Calculated properties

We ran DFT (r2SCAN) on delta-MgB2H8 and found that its hole conductivity effective mass (directional harmonic mean) is 1.921 m₀. We ran DFT-PBEsol on EuGeN2 (P3m1) (-1% biaxial strain in the (0001) plane) (remark: doubtful) and found that its electronic DOS in a window of about ±0.2 eV centered on the Fermi energy is 0.771 states/eV per atom and its spin polarization P close to the Fermi level is 88.37 %. We ran DFT (LDA) on a sheet of GeSe (remark: without LO-TO splitting) and found that its highest-frequency Γ mode without LO–TO splitting is 237 cm-1. When intermetallic TiCo (P-6m2, No. 187) is calculated with MACE-MPA-0 (machine-learned potential), the volume per atom is 13.6 Å^3/atom. We ran DFT-PBEsol on In2Ga3BSb6 (Pmm2, No. 25) and found that its enthalpy of formation is 0.06 eV/atom. We ran DFT-PBE on Zr2CN (Imma, No. 74) and found that its electronic DOS in a window of about ±0.4 eV centered on the Fermi energy is 0.254 states/eV per atom and its energy relative to the R-3m ordering is -0.361 meV atom⁻¹. We ran DFT-PBEsol on wurtzite beryllia (P63mc, No. 186) (+3.6% biaxial strain parallel to (0001), zero out-of-plane strain) and found that its average ε_∞ is 3.146. In experiments on unstrained BeO (wurtzite, P63mc), the electronic permittivity is 2.95. We ran DFT (r2SCAN) on intermetallic Ta3Al5 (P4/mmm, No. 123) and found that its volumetric mass density is 8.712 g/cm^3, its average nearest-neighbor distance ⟨d_NN⟩ is 2.797 Å, its a-axis lattice constant is 3.956 Å, its unit cell dimension c is 8.256 Å and its mean bond length between the Al site and its 12 nearest neighbours is 2.838 Å. We ran DFT-PBEsol on FeCo2Ni4Au (Pmm2) and found that its total magnetic moment per atom is 1.02 μ_B/atom. We ran PBE+D3(BJ) on SbSI (Pnma) and found that its volumetric mass density is 5.393 g/cm^3, its average nearest-neighbor distance ⟨d_NN⟩ is 2.711 Å, its a-axis lattice constant is 8.434 Å, its lattice parameter b is 4.056 Å, its unit cell dimension c is 10.11 Å and its mean bond length between the I site and its 2 nearest neighbours is 3.119 Å. In experiments on it, the density is 5.33 g/cm³ (308 K, X-ray) and a = 8.52, b = 4.1, c = 10.13 Å (diffraction, on the paper's own axes). We ran HSE06@PBE on Pb2GaTaN4 (P4mm) (at 3 GPa) and found that its calculated minimum direct band gap is 1.280 eV. We ran SCAN on CuPt-ordered GaP0.5As0.5 and found that its calculated energy band gap is 1.35 eV. As measured, GaP0.5As0.5 (alloy, F-43m) has a band gap of 2.0 eV (300 K).